Simulation summary

- AlNiGe2 (space group P-3m1): DFT (r2SCAN) formation energy -0.30 eV/atom
- AuSbO (space group P21/m), spin-paired calculation: r2SCAN+rVV10 density 10.08 g/cm³, cohesive energy 3.92 eV/atom, states at Fermi level 0.13 per eV per atom
- Ta2BiS7 (space group C2/m): r2SCAN+rVV10 density 6.50 g/cm³, energy above competing phases 139 meV/atom, cohesive energy 4.81 eV/atom, states at Fermi level 0.19 per eV per atom
- Ba2YGaTe5 (space group Cmc21): G0W0@r2SCAN computed excess of the least direct gap over the band gap by G0W0, before the exciton 0.00 eV
- AlSc3Te6 (space group P-1), spin-paired calculation: r2SCAN+rVV10 volume 30.7 Å³/atom
- Zn2TeSe (space group R3m): r2SCAN+rVV10 shear modulus 27 GPa, Young's modulus 70 GPa
- thallium bismuth ditelluride (space group R-3m): DFT (r2SCAN) bulk modulus 24 GPa
- Rh6MnMo (space group P-6m2): r2SCAN+rVV10 volume 13.8 Å³/atom
- NiAs-type chromium monoselenide: DFT (r2SCAN) largest atomic moment 3.71 μB, magnetisation 1.21 T, size of the spin polarisation at Fermi level 100 %, lead of parallel spins over the best other order 28 meV per magnetic atom [experimental value: ordered moment = 2.9 μB (powder, for Cr, in the basal plane, neutron diffraction)]
- NbAlN2 (space group P63/mmc): DFT (r2SCAN) bulk modulus 307 GPa
- IrP2O5 (space group P-1): r2SCAN+rVV10 formation energy -1.74 eV/atom
- Sc3O5 (space group P21/c): DFT (r2SCAN) (remark: the magnetic order is undecided) magnetic moment 0.06 μB/atom
- Co2Cu3Se4 (space group P-42m), (101) surface plane: DFT (r2SCAN) surface energy 0.42 J/m2
- K3As (space group P63/mmc), (10-10) surface: r2SCAN+rVV10 surface energy 0.27 J/m2
- V2SiSe5 (space group P-1): r2SCAN+rVV10 formation energy -0.79 eV/atom
- CdBaAs2 (space group Imm2): HSEsol magnetic moment 0.00 μB/atom
- Mo3GaO6 (space group P-1), spin-paired calculation: DFT (r2SCAN) formation energy -1.87 eV/atom
- YPdRuO5 (space group P21/c): hybrid DFT (HSE06) formation energy -1.66 eV/atom
- Zr2WSe7 (space group Pm): r2SCAN+rVV10 density 6.39 g/cm³, energy above competing phases 104 meV/atom, cohesive energy 4.98 eV/atom, states at Fermi level 0.08 per eV per atom
- Ru2Gd5O12 (space group C2/m): hybrid DFT (HSE06) computed least direct gap 2.11 eV
- HfMg2As (space group P2/m): r2SCAN+rVV10 density 6.04 g/cm³, energy above competing phases 77 meV/atom, cohesive energy 3.87 eV/atom, states at Fermi level 0.35 per eV per atom
- ZnSi2O5 (space group Cmme): r2SCAN+rVV10 volume 14.6 Å³/atom
- CuBSeS (space group I212121): derived from AFQMC on cohesion (with the RPA's size correction) correlation contribution to the cohesive energy 1.89 eV per atom
- Mo2SiO7 (space group P2): r2SCAN+rVV10 formation energy -2.37 eV/atom